compound & space group & case & method & remark & result & experiment \\
\hline
trigonal BiSeBr & P3m1 & 2D sheet, 1 layer thick & TPSS & - & calculated smallest direct gap 2.038 eV & BiSeBr (Pnma): smallest direct gap 1.54 eV (film, room-temperature photoluminescence peak) \\
monoclinic TaOCl₂Br & C2/m & Te replacing Cl (2-fold site), site fraction 1/12 & r²SCAN+rVV10 & - & calculated widest gap near the Fermi level 1.358 eV; calculated gap between filled and empty levels 1.358 eV & - \\
monoclinic KCaBrI₂(010) & P2₁/m & 9.1 Å thick layer & MVS & - & electron affinity 1.6 eV & - \\
RhPSe & P213 & - & PET-OMAD-S+D3(BJ) (machine-learned potential) & - & formation energy -0.7 eV/atom & - \\
hexagonal AgCuFe₂O₄ & P6̄m2 & Cd replacing Ag, site fraction 1/4 & HISS & - & calculated widest gap near the Fermi level 1.163 eV; calculated gap between filled and empty levels 0.000 eV; net spin moment of the cell 39 μB; largest spin moment on one atom 4.236 μB & - \\
SrCuF4 & I4/mcm & Mn substituting for Cu, 1 in 4 & DD-RSH-CAM & - & calculated gap between filled and empty levels 9.000 eV; net spin moment of the cell 8 μB; largest spin moment on one atom 4.495 μB & - \\
A15 Nb3Ge & Pm-3n & Li substituting for Ge, 6.25% Li & PBEsol & doubtful: the average over energy may be far from the value at the Fermi level itself, and can even change the other way & density of states within about 0.4 eV of the Fermi level 1.092 states/eV per atom & - \\
tetragonal TaNbSn₄ & I4/mcm & Pb replacing Sn, site fraction 1/16 & LDA & - & density of states within about 0.4 eV of the Fermi level 0.600 states/eV per atom & - \\
monoclinic Co₂Hf₃Ge₄ & C2/m & Ga replacing Ge (3-fold site), site fraction 1/16 & r²SCAN+rVV10 & doubtful: it includes the strain energy of another functional's geometry & substitution energy -0.6 eV & - \\
Ti3Fe2Ga & P4/mmm & (110) surface, 4.1 Å film & r2SCAN & - & mean distance to the nearest neighbour 2.427 Å; distance between the film's outermost nuclei 2.133 Å; shortest distance between two atoms 2.333 Å & - \\
tetragonal NbPt₆Sn & P4/mmm & neutral Pt on the Nb site, relative to the pure elements, supercell of 32 atoms & rev-vdW-DF2 & doubtful: it includes the strain energy of another functional's geometry & formation energy 2.0 eV & - \\
monoclinic MoSn₄S₁₀ & C2/m & - & HISS & - & largest spin moment on one atom 1.555 μB & - \\
monoclinic Sr₂Ni₂Pd₄Sn & C2 & - & PET-OMat-S (machine-learned potential) & - & transverse speed of sound in a polycrystal 1.809 km/s; elastic Debye temperature 225.1 K & - \\
Ca4Pt4SiGe3 & R3 & - & r2SCAN & - & density 7.420 g/cm³; mean distance to the nearest neighbour 2.603 Å; lattice constant a 9.086 Å; lattice constant c 11.14 Å; mean distance from Si to its 3 nearest neighbours 2.286 Å; mean distance from Ge to its 3 nearest neighbours 2.386 Å & - \\
trigonal GaAl₅N₄P₂ & P3m1 & neutral missing Al atom (site 1 of 5), relative to the pure elements, supercell of 36 atoms & PBEsol & - & formation energy 4.2 eV & - \\
cubic AcSCl(110) & F4̄3m & 17.2 Å thick layer & HISS & - & electron affinity 1.4 eV & - \\
rhombohedral Ga₂AlB₂As₅ & R3m & Cd replacing Ga (site 2 of 2), site fraction 1/6 & PBEsol & - & substitution energy 1.3 eV & - \\
TaPd5Al & P4/mmm & neutral Al vacancy, 28-atom cell, from the pure elements & PET-MAD-S 1.6 (machine-learned potential) & - & formation energy 2.5 eV & - \\
FeRh4Si2 & R-3m & Ni substituting for Fe, 1 in 4 & r2SCAN & - & density of states within about 0.4 eV of the Fermi level 0.373 states/eV per atom; spin polarisation near the Fermi level -16.30 %; net spin moment of the cell 14.25 μB; largest spin moment on one atom 3.331 μB & - \\
trigonal Mg₃Cd₃Se₄Te₂ & P3m1 & Sb replacing Te (next to 4 Cd), site fraction 1/8 & PET-OMat-S (machine-learned potential) & - & substitution energy 1.4 eV & - \\
cubic Pt₂Al & Fm3̄m & Cu replacing Pt, site fraction 1/16 & HSE06 & - & density of states within about 0.4 eV of the Fermi level 0.203 states/eV per atom & - \\
tetragonal CaRh₂GaGe & I4mm & Zn replacing Ga, site fraction 1/5 & r2SCAN & - & lattice constant a 4.203 Å; lattice constant c 10.17 Å; mean distance from the doped site to its 5 nearest neighbours 2.511 Å; change in volume per atom -0.100 % & - \\
tetragonal ZrVPt₆ & P4/mmm & neutral Pt on the Zr site, relative to the pure elements, supercell of 32 atoms & r2SCAN & - & formation energy 4.3 eV & - \\
Sr₃Ca₄ & - & (101)-oriented slab, ~9 Å slab cut parallel to {710} of the cubic parent structure, with La occupying the outermost Ca sites & PBEsol & - & mean distance to the nearest neighbour 3.741 Å; height between the outermost atoms 7.387 Å; distance from a replaced site to the nearest atom of the rest of the film 3.567 Å & - \\
monoclinic Sr₂IrGa₂ & C2/m & - & rev-vdW-DF2 & - & density of states within about 0.4 eV of the Fermi level 0.673 states/eV per atom & - \\
Co₂Si₃ & - & (0001)-oriented slab, around 9 angstroms thick, outermost silicon swapped out for aluminum & LDA & - & work function 4.1 eV & - \\
orthorhombic SrCu₃O₄ & Cmmm & neutral Sr on the Cu site (site 2 of 2), supercell of 32 atoms & r2SCAN & doubtful & mean outward shift of the defect site's first shell of neighbours 0.139 Å; largest shift of a host atom 0.339 Å & - \\
orthorhombic TiMo₂TaSe₈ & Pmm2 & - & MS-PBEl & - & density of states within about 0.4 eV of the Fermi level 0.552 states/eV per atom & - \\
rhombohedral In₃Ga₂As₄Sb & R3m & Hg replacing Ga (site 2 of 2), site fraction 1/8 & MACE-MPA-0 (machine-learned potential) & - & substitution energy 0.7 eV & - \\
tetragonal Sr₂IrPt₃Al₄ & P4̄m2 & - & r2SCAN & - & density of states within about 0.4 eV of the Fermi level 0.427 states/eV per atom & - \\
orthorhombic AuSnInSe₃(010) & Cmcm & 13.9 Å thick layer & r²SCAN+D3(BJ)-ATM & - & electron affinity 3.9 eV & - \\
triclinic Sn₂Ge₅C & P1 & - & PBEsol & - & density of states within about 0.4 eV of the Fermi level 0.095 states/eV per atom & - \\